SnPtMgLi(110) surface (F-43m), 6.8 Å film | DFT (PBEsol) | work function: 4.03 eV
InZn2AgSe4 (P1) | r2SCAN meta-GGA | calculated widest gap near the Fermi level: 0.324 eV | calculated gap between filled and empty levels: 0.324 eV
NbYO4(001) surface (P2/c), 7.9 Å film | PBE0@PBE | calculated band gap: 6.35 eV [experimental value: bulk NbYO4 (C2/c): band gap = 4.1 eV (powder, absorption edge and luminescence excitation)]
ZrHfO4(010) surface (Pc), 10.1 Å film | HSE06@PBE | calculated smallest direct gap: 5.322 eV
CoC2N2S2 (C2/m), atomically thin sheet, 2 layers | rev-vdW-DF2 | work function: 4.84 eV
Al, (0001) film, about 12 Å thick, with In for the outermost Al | DFT (PBE) | work function: 3.66 eV
Al2O3 (R-3), neutral Al monovacancy (V_Al) (site 2 of 3), 40-atom cell | DFT (PBE) | net spin moment of the cell: 3 μB | largest spin moment on one atom: 0.260 μB
Ge3C (R3m), neutral C monovacancy (V_C), 28-atom cell, Ge-rich | AM05 (remark: doubtful: it includes the strain energy of another functional's geometry) | formation energy: -0.63 eV
AlCo(10-10) surface (R-3m), 6.2 Å film | DFT (PBEsol) | work function: 4.35 eV
Nb3ZrC4 (R-3m) | DFT (PBE) | density of states within about 0.4 eV of the Fermi level: 0.334 states/eV per atom
face-centered cubic Pd | revPBE | density of states within about 0.2 eV of the Fermi level: 2.241 states/eV per atom | mean Fermi velocity: 2.737 10⁵ m/s
MoTa (Cmmm), Ta-site W (W_Ta), 1 in 16 | r2SCAN meta-GGA | density of states within about 0.4 eV of the Fermi level: 0.640 states/eV per atom
Ru2SrAs2(100) surface (I4/mmm), 8.3 Å film | r2SCAN meta-GGA | surface energy: 1.50 J/m2
Ni6Pt3Fe2Mn (Pmm2) | RPBE | density of states within about 0.4 eV of the Fermi level: 0.809 states/eV per atom | spin polarisation near the Fermi level: -35.26 % | largest spin moment on one atom: 3.486 μB
YCI, neutral Y monovacancy (V_Y) in a sheet, 24-atom cell | DFT (PBEsol) (remark: doubtful) | work function: 5.27 eV
CoMo2S4(100) surface (C2/m), 5.5 Å film | DFT (PBEsol) | calculated band gap: 0.00 eV
Ni8CoFe3 (Pmmm), Ni-site Al (Al_Ni) (site 2 of 5), 12.5% Al | DFT (PBE) (remark: doubtful) | net spin moment of the cell: 13.47 μB
AlGaSb2 (P3m1), neutral Ga monovacancy (V_Ga) (site 2 of 3), 36-atom cell, from the pure elements | DFT (PBEsol) (remark: doubtful) | formation energy: 2.04 eV
Bi2ScSbTe6 (Cm) | WC | calculated band gap: 0.62 eV
InGaO3 (Cm) | DFT (PBEsol) | volume: 12.0 Å³/atom [experimental value: InGaO3 (P63/mmc): volume = 11.42 Å³/atom (diffraction)]
Al3P2As (Imm2), (010) surface, 11.7 Å film | DFT (PBE) | surface energy: 0.89 J/m2
AlGa3Sb2As2 (Pmm2), neutral Ga monovacancy (V_Ga) (site 2 of 4), 32-atom cell, from the pure elements | DFT (PBEsol) (remark: doubtful) | formation energy: 1.73 eV
WNbN2I2 (Cm), atomically thin sheet, 1 layer | PBE+D3(BJ) (remark: doubtful: the cells may differ in a second way, such as a distortion that only some of them made, so their differences needn't come from the stated change) | work function: 6.06 eV
GaInAg2Te4 (I-4) | HSE06@PBE | calculated band gap: 1.11 eV [experimental value: AgGa0.5In0.5Te2 (alloy, I-42d): band gap = 1.14 eV (film, optical absorption)]